{"formula": "AgAsF4", "sg": "Pmn21, orthorhombic", "xc": "AM05", "electron effective mass [m₀]": 0.81}
{"formula": "ordered Cd0.5Zn0.5Te", "sg": "P-4m2, tetragonal", "case": "+3% uniaxial strain along [110]", "xc": "GLLB-SC", "calculated band gap [eV]": 1.34}
{"formula": "TaMnGe", "sg": "P-62m, hexagonal", "xc": "DFT (PBEsol)", "cell length a [Å]": 6.417, "unit-cell parameter c [Å]": 3.531, "ρ [g/cm3]": 12.21, "average nearest-neighbour interatomic distance [Å]": 2.475}
{"formula": "Co4Ni5", "sg": "I4/mmm", "xc": "PBEsol+DMFT", "long-time d-shell moment in the paramagnet (maximum over sites) [μB]": 0.967, "max. d-shell μ_inst [μB]": 1.658, "mass enhancement factor": 2.357}
{"formula": "AlB6Sb7", "sg": "R3, rhombohedral", "xc": "PET-OMat-S (machine-learned potential)", "remark": "without LO-TO splitting", "highest Γ-point phonon frequency [cm-1]": 572}
{"formula": "BaAg2TlSe4", "sg": "I-42m, tetragonal", "xc": "DFT (PBEsol)", "K_0 [GPa]": 46}
{"formula": "ordered Ba3Mg0.5Hg0.5", "sg": "I4/mmm, tetragonal", "xc": "PET-OMat-S (machine-learned potential)", "heat of formation [eV/atom]": -0.14}
{"formula": "NbAs2", "sg": "C2/m, monoclinic", "case": "started as C2", "xc": "r2SCAN meta-GGA", "V/N [Å^3/atom]": 18.2, "measured": "volume = 18.01 Å³/atom (295 K, diffraction)"}
{"formula": "Cd4SeTeS2", "sg": "Amm2, orthorhombic", "case": "+1.6% biaxial strain in the (100) plane, other dimensions held", "xc": "Stillinger-Weber (force field)", "strain-induced change in total energy [meV/atom]": 5.554, "average in-plane normal stress (+ tensile, − compressive) [GPa]": 1.967}
{"formula": "Zn3Hg2S4Se", "sg": "I-4m2", "xc": "PET-OMat-S (machine-learned potential)", "G_VRH [GPa]": 19.86, "E_Hill [GPa]": 53.49, "stiffness matrix element C11 [GPa]": 95.23, "stiffness matrix element C12 [GPa]": 29.25, "stiffness matrix element C13 [GPa]": 48.94, "stiffness matrix element C33 [GPa]": 80.21}
{"formula": "Lu3Co2Zn", "sg": "P4/mmm, tetragonal", "case": "on the lattice of Y3Co2Zn", "xc": "DFT (PBEsol)", "average nearest-neighbour interatomic distance [Å]": 2.872, "first-shell ⟨d⟩ at the Lu site [Å]": 3.078}
{"formula": "MnCu2Zn", "sg": "P4/mmm, tetragonal", "case": "-1.5% biaxial strain in the (001) plane", "xc": "PBEsol+DMFT", "calculated band gap [eV]": 0.00}
{"formula": "Rb2LiAuH6", "sg": "I4/mmm", "case": "+1% uniaxial strain along [100]", "xc": "HSE06 hybrid DFT", "V/N [Å^3/atom]": 16.6}
{"formula": "CrBrI2", "sg": "Amm2, orthorhombic", "xc": "r²SCAN+rVV10", "remark": "not the ground state", "heat of formation [eV/atom]": -1.03}
{"formula": "CuNbO3", "sg": "P21/c, monoclinic", "case": "+1% biaxial strain in the (001) plane", "xc": "HLE16", "calculated minimum vertical band gap [eV]": 1.064, "measured": "unstrained CuNbO3 (C2/m): smallest direct gap = 2.09 eV (powder, diffuse reflectance)"}
{"formula": "PtZr3S6Se2", "sg": "R-3m", "xc": "r²SCANh", "V/N [Å^3/atom]": 23.3}
{"formula": "Sr2Au4AgSn3", "sg": "P-4m2", "case": "+2% biaxial strain in the (001) plane, other dimensions held", "xc": "HSE06 hybrid DFT", "N(E) within ~0.2 eV of E_F [states/eV per atom]": 0.310, "strain-induced change in total energy [meV/atom]": 7.820, "average in-plane normal stress (+ tensile, − compressive) [GPa]": 2.428}
{"formula": "AgAl2Te4", "sg": "P-42m", "xc": "DFT-LDA", "lowest optical phonon frequency at Γ (imaginary shown as negative) [cm-1]": 50.24}
{"formula": "scheelite-type CaMoO4", "case": "at 2 GPa", "xc": "DFT (PBEsol)", "V/N [Å^3/atom]": 12.5, "measured": "CaMoO4 (I41/a) at ambient pressure: volume = 12.98 Å³/atom (diffraction)"}
{"formula": "AuCu7", "sg": "Fm-3m, cubic", "xc": "r2SCAN meta-GGA", "V/N [Å^3/atom]": 12.4}
{"formula": "InScGe2O7", "sg": "C2", "case": "on the lattice of YScGe2O7", "xc": "r2SCAN meta-GGA", "K_0 [GPa]": 130}
{"formula": "B1 YN", "case": "+1.6% biaxial strain in the (110) plane", "xc": "QSGW", "calculated minimum vertical band gap [eV]": 1.854, "measured": "unstrained YN (Fm-3m): smallest direct gap = 1.45 eV (powder, optical absorption edge)"}
{"formula": "V2WCr2", "sg": "R-3m, rhombohedral", "xc": "r2SCAN meta-GGA", "stiffness matrix element C33 [GPa]": 319.5, "stiffness matrix element C44 [GPa]": 116.5, "ν_VRH": 0.341, "polycrystalline P-wave velocity [km s⁻¹]": 6.042, "S-wave velocity of the polycrystalline material [km s⁻¹]": 2.967, "θ_D from elastic constants [K]": 422.2}
{"formula": "Mn3Co2IrSi6", "sg": "C2/m, monoclinic", "xc": "r²SCAN+rVV10", "V/N [Å^3/atom]": 10.8}
{"formula": "VTe", "sg": "Cmcm, orthorhombic", "xc": "DFT (PBEsol)", "ω_max(Γ) of the simulation cell [cm-1]": 243.7, "largest local spin magnetic moment μ_spin [μB]": 1.853}
{"formula": "Y3In2N5", "sg": "Immm, orthorhombic", "xc": "DFT (PBEsol)", "θ_D from elastic constants [K]": 535.8}
{"formula": "Ir2HgGa", "sg": "P42/mmc", "xc": "MS-B86bl", "Im(ñ) at 193 nm": 2.291}
{"formula": "Hf3Te", "sg": "I-4, tetragonal", "xc": "PET-OMAD-S (machine-learned potential)", "V/N [Å^3/atom]": 21.6}
{"formula": "ordered CdS0.5Se0.5", "sg": "P3m1, trigonal", "xc": "PBEsol+SOC", "electron effective mass [m₀]": 0.08}
{"formula": "LaLuV2O8", "sg": "I-4m2, tetragonal", "xc": "r2SCAN meta-GGA", "cell length a [Å]": 7.251, "unit-cell parameter c [Å]": 6.389, "ρ [g/cm3]": 5.376, "average nearest-neighbour interatomic distance [Å]": 1.823, "shortest La–neighbor distance in the first coordination shell [Å]": 2.393, "maximum first-shell La–neighbour separation r_max [Å]": 2.541}
{"formula": "MnNi7", "sg": "P-6m2, hexagonal", "xc": "DFT-LDA", "heat of formation [eV/atom]": 0.01}
{"formula": "In2Se3", "sg": "R-3m, rhombohedral", "case": "on the lattice of In2S3", "xc": "LDA+SOC", "N(E) within ~0.2 eV of E_F [states/eV per atom]": 0.172}